Computed values

With LDA, we obtain for cubic rhodium silicide (space group P213) (compare: structure) a volume in LDA of 12.52 Å³ per atom and a formation energy in LDA of -0.880 eV per atom. In experiments on it, the formation enthalpy is -122.17 kJ/mol. In experiments on RhSi (P21/c), the volume is 13.04 Å³/atom (diffraction).
Calculations on MgZr2Ni2 (space group P4/mbm) (compare: mixture) with LDA yield a volume in LDA of 16.19 Å³ per atom and a formation energy in LDA of -0.403 eV per atom.
With LDA, we obtain for Ni(OH)3 (space group R3) (compare: mixture) a volume in LDA of 6.32 Å³ per atom, a formation energy in LDA of -1.175 eV per atom and a largest moment on an atom in LDA of 0.69 μB. In experiments on Ni(OH)3 (phase not stated), the formation enthalpy is -669 kJ/mol (298 K, precipitate).
With LDA, we obtain for YPtSb (space group F-43m) (compare: elements) a volume in LDA of 22.67 Å³ per atom and a formation energy in LDA of -1.263 eV per atom. Experimentally, it has a volume of 23.05 Å³/atom (diffraction).
With LDA, we obtain for Na2LiScO2(N3)2 (space group C2/m) (compare: mixture) a volume in LDA of 10.79 Å³ per atom and a formation energy in LDA of -1.286 eV per atom.
With LDA, we obtain for yttrium dodecaboride (YB12) (space group Fm-3m) (compare: mixture) a volume in LDA of 7.79 Å³ per atom and a formation energy in LDA of -0.264 eV per atom. As measured, YB12 (Fm-3m) has a volume of 8.11 Å³/atom (diffraction).
Calculations on ScOs2 (space group Fd-3m) (compare: structure) with LDA yield a volume in LDA of 16.00 Å³ per atom and a formation energy in LDA of -0.296 eV per atom.
Calculations on NiLaSb (space group P63/mmc) (compare: mixture) with LDA yield a volume in LDA of 22.36 Å³ per atom and a formation energy in LDA of -0.887 eV per atom.
Calculations on Al3Ir (space group P63/mmc) (compare: elements) with LDA yield a volume in LDA of 14.93 Å³ per atom and a formation energy in LDA of -0.672 eV per atom.
Calculations on Zn2Si2BN5 (space group P21) (compare: mixture) with LDA yield a volume in LDA of 9.00 Å³ per atom and a formation energy in LDA of -1.070 eV per atom.
Calculations on Cs2RbCaF5 (space group Pmm2) (compare: mixture) with LDA yield a volume in LDA of 20.48 Å³ per atom and a formation energy in LDA of -3.306 eV per atom.
With LDA, we obtain for Cr5Lu7O18 (space group P21/c) (compare: mixture) a volume in LDA of 10.43 Å³ per atom, a formation energy in LDA of -3.169 eV per atom and a largest moment on an atom in LDA of 2.17 μB.
Calculations on Bi2Pd (space group Pnnm) (compare: structure) with LDA yield a volume in LDA of 25.41 Å³ per atom and a formation energy in LDA of -0.228 eV per atom. Experiment gives Bi2Pd (I4/mmm) a volume of 24.46 Å³/atom (diffraction).
With LDA, we obtain for ZrThO4 (space group C2/c) (compare: mixture) a volume in LDA of 13.02 Å³ per atom and a formation energy in LDA of -3.979 eV per atom.
With LDA, we obtain for β-Rh2As (compare: structure) a volume in LDA of 13.74 Å³ per atom and a formation energy in LDA of -0.391 eV per atom.
Calculations on B2 MgLa (space group Pm-3m) (compare: elements) with LDA yield a volume in LDA of 28.75 Å³ per atom and a formation energy in LDA of -0.079 eV per atom. In experiments on it, the volume is 31.29 Å³/atom (diffraction) and the formation enthalpy is -24.3 kJ/mol (298 K).